Simulation summary

InGa2AlO6 (space group R-3) (at 2.5 GPa) was studied in HSE06+BSE, where its n at 589 nm including e–h interaction equals 1.991.
Experiment gives GaAl2N3 (alloy, P63mc) a refractive index of 2.174 (film, in the basal plane, prism coupling at 632.8 nm). GaAl2N3 (space group P3m1, #156) (-3% strain applied along the [0001] axis) was studied in HSE06+BSE, where its n at 589 nm including e–h interaction equals 2.278.